Fe2AlB2 (Cmmm): calculated and measured properties

Net moment. Calculations give 0.651 μB/atom with MVS, 0.466 μB/atom with AM05, 0.455 μB/atom with LDA (VWN), 0.461 μB/atom with LDA, 0.579 μB/atom with MS-PBEl, 0.551 μB/atom with TPSS, 0.598 μB/atom with r²SCAN, 0.471 μB/atom with PBEsol, 0.471 μB/atom with PBEsol+SOC, 0.549 μB/atom with OFR2, 0.62 μB/atom with HSE06, 0.527 μB/atom with PBE, 0.577 μB/atom with MS2 and 0.586 μB/atom with r²SCAN+rVV10. In the lab it is 0.5 μB (saturation moment per atom, orthorhombic AlFe2B2 type, powder, SQUID magnetometry) and 0.48 μB (saturation moment per atom, 2 K, saturation magnetisation).

Young's modulus. Calculations give 383 GPa with r²SCAN and 328 GPa with PBEsol. In the lab it is 264.5 GPa (298 K, mechanical resonance).

Shear modulus. Calculations give 157 GPa with r²SCAN and 132 GPa with PBEsol. Measurements give 107.7 GPa (298 K, mechanical resonance).

Thermal expansion at 300 K. Calculations give 7.2 10⁻⁶/K with r²SCAN. Experiment gives 13.5 10⁻⁶/K (polycrystal, 295 to 1348 K, dilatometry).

Resistivity at 300 K. Calculations give 32 μΩ cm with PBEsol and 31.77 μΩ cm with phonons alone in PBEsol, with the spins held in order, at 300 K. Measurements give 230 μΩ cm (polycrystal, 295 K).

Bulk modulus. Calculations give 216 GPa with PBEsol and 231 GPa with r²SCAN. Measurements give 162.4 GPa (298 K, mechanical resonance).